Simulation summary

C$_{4}$H$_{6}$N$_{4}$O$_{3}$Se$_{2}$ in P-1 | rVV10 | atomic volume 11.3 Å³/atom
LiNbO3-type ZnSnO3 in R3c, +1.5% biaxial strain in the (11-20) plane | BEEF-vdW | atomic volume 12.1 Å³/atom
Ag$_{4}$BiSn in F-43m | DFT-r2SCAN | atomic volume 21.2 Å³/atom
KIn3Sb2Te2 in P-4m2 | SCAN+rVV10 | atomic volume 38.9 Å³/atom
La4Cd4SiGe3 in C2 | PET-MAD-S 1.6 (machine-learned potential) | atomic volume 25.6 Å³/atom
ClCsF$_{6}$ in R-3 | DFT-r2SCAN | atomic volume 16.9 Å³/atom
Mg$_{3}$S$_{2}$SeTeZn in Pmm2, ordering with Pmm2 symmetry, 57% of pairs unlike | DFT-PBEsol | atomic volume 24.8 Å³/atom
higher manganese silicide Mn$_{4}$Si$_{7}$, under uniaxial strain of +1.6% in the [001] direction | DFT-PBEsol | atomic volume 11.7 Å³/atom [experimental value: unstrained Mn4Si7 (P-4c2): volume 12.16 Å³/atom (diffraction)]